DFT results

Ra3CoC3N3 [P63/m] by DFT-r2SCAN => volume per atom 22 Å^3/atom
Sm2CdSb4 [P-4m2], (111) surface by DFT-r2SCAN => work function φ 4.3 eV
KAu3In4 [P4/mmm] by DFT-r2SCAN => formation energy from the elements -0.3 eV/atom
epsilon-VO(PO4) [Cc], (110) surface by DFT-r2SCAN (remark: may be polar) => specific surface energy 1.2 J/m2
CaGeTe2 [Pm] by DD-r2SCANH with spin-orbit coupling => calculated energy band gap 1.2 eV
Ga2Se5 [I4/m] by DFT-r2SCAN => volume per atom 25 Å^3/atom
perite (BiPbO2Cl) by r2SCAN+rVV10 => ρ 8.31 g cm⁻³, energy above the convex hull of competing phases -73 meV/atom, atomisation energy per atom 3.99 eV/atom; vs observed: density 8.16 g/cm³ (perite)
Ag2HgSiTeS3 [Cm] by DFT-r2SCAN => λ (r2SCAN, 0.1 holes/atom) 0.30, Allen–Dynes log-average phonon frequency (0.1 holes/atom, r2SCAN) 8.3 meV, anisotropic Tc at a doping of 0.1 holes per atom (r2SCAN) 0.0 K, superconducting critical temperature Tc at a hole concentration of 0.1 per atom in r2SCAN 0.0 K
magnesium metagermanate ilmenite by DFT-HSE06 => calculated energy band gap 6.0 eV; vs observed: MgGeO3 (Pbca): optical gap 5.68 eV (polycrystal, 295 K, diffuse reflectance)
IrBiBa2O6 [R-3] by DFT-r2SCAN => formation energy from the elements -1.9 eV/atom
Mn2Cu3Sr4O4S4 [Ibam] by DFT-r2SCAN => shear elastic modulus 56 GPa, Young modulus 139 GPa
AlMn2C [P63/mmc] by r2SCAN+DMFT at 600 K with a fixed double counting => relative change in resistivity for a tenfold reduction in the assumed scattering rate 7 %, paramagnetic DMFT electronic thermal conductivity at 600 K 7.5 W/(m·K)
HfY4N4 [I4/m] by the Boltzmann equation for a metal (r2SCAN, scaled by Ziman's formula, with PBEsol's spin-orbit correction) => phonon contribution to the electrical resistivity at 77 K (Ziman formula) 4.18 uOhm cm
GaCdSbTe [R3m] by DFT-r2SCAN => formation energy from the elements -0.4 eV/atom
Al3CuNb2 [R-3m] by r2SCAN+rVV10 => volume per atom 15 Å^3/atom
Nb2C [P-3m1] by r2SCAN+D4 => formation energy from the elements -0.6 eV/atom; vs observed: Nb2C (Mo2C type, hexagonal, P63/mmc): formation enthalpy -190 kJ/mol (298 K)
V2Zn2CuO8 [P-1] by DFT-HSE06 => phonon MFP at 50% of cumulative κL at 300 K from the HSE06 Boltzmann transport equation 38.7 nm, proportion of heat-carrying phonon scattering due to 4-phonon interactions at 300 K (Peierls-Boltzmann equation, HSE06 hybrid functional) 9.0 %
Sn3MgCa4 [I4/mcm] by r2SCAN+rVV10, for the best-conducting or the mean polarisation (remark: above a zero of ε1 at 0.54 eV that is too damped to count) => energy of the lowest-lying plasmon mode for the most conducting or the mean polarization 11.88 eV
Rh14Sr5B10 [Fmmm] by DFT-r2SCAN => volume per atom 14 Å^3/atom; vs observed: volume 13.74 Å³/atom (diffraction)
V2CeO5 [Pbam], temperature: 300 by DFT-r2SCAN (remark: without scattering by electrons or spins) => largest principal value of the r2SCAN BTE lattice thermal conductivity tensor at 300 K 6.98 W/(m·K), average LTC at 300 K excluding isotope scattering, from r2SCAN Boltzmann transport calculations 5.56 W/(m·K), phononic thermal conductivity κph parallel to the crystallographic a axis at 300 K from the BTE at the r2SCAN level 4.78 W/(m·K), b-axis lattice thermal conductivity at 300 K from the Boltzmann transport equation with r2SCAN 6.98 W/(m·K), lattice contribution to the c-axis thermal conductivity at 300 K from Boltzmann transport theory at the r2SCAN level 4.90 W/(m·K)
NbTa3Li4O12 [R3] by r2SCANh => static k value 35
Nb2SrLi2O7 [Cmcm] by a fit to the RPA's screening (on r2SCAN's bands) => inverse range of the dielectric screening 1.37 Å⁻¹
Zn2HgTe3 [Imm2] by DFT-r2SCAN => optical dielectric constant calculated with r2SCAN 9.30
defect chalcopyrite cadmium gallium selenide by strained cells' levels (r2SCAN, without spin-orbit coupling) => deformation potential constant for holes 1.6 eV
α-iodic acid by HSE06+D3 => calculated energy band gap 4.7 eV
Hf2Zr3N4 [P-3m1] by DFT-r2SCAN => net magnetization 0.0 μ_B/atom
Bi3Th4 [I-43d] by r2SCAN+rVV10 => mean linear thermal expansion coefficient at 300 K within the full quasi-harmonic approximation (r2SCAN) 8.4 10⁻⁶/K, degree of cancellation of the positive thermal expansivity contribution by negative-γ phonon modes at T = 300 K (r2SCAN with dispersion correction) 1 %, classical-limit thermal pressure coefficient (r2SCAN+vdW) 1.78 MPa/K
Ag7Cd [Fm-3m] by linear response in r2SCAN => λep (r2SCAN, with any SOC correction) 0.17
tristrontium silicate (111) [I4/mcm] by DFT-r2SCAN => specific surface energy 1.1 J/m2
CsH2PO2 [Pnma] by an optimally tuned hybrid (PBE-based) => tuned percentage of short-range HF exchange 37.2 %, Wannier function spread (tuning orbital) 2.14 Å²
BiGa2P [I-42d] by DFT-r2SCAN => net magnetization 0.0 μ_B/atom
TlDy2 (011) [Pmmn] by DFT-r2SCAN => specific surface energy 1.1 J/m2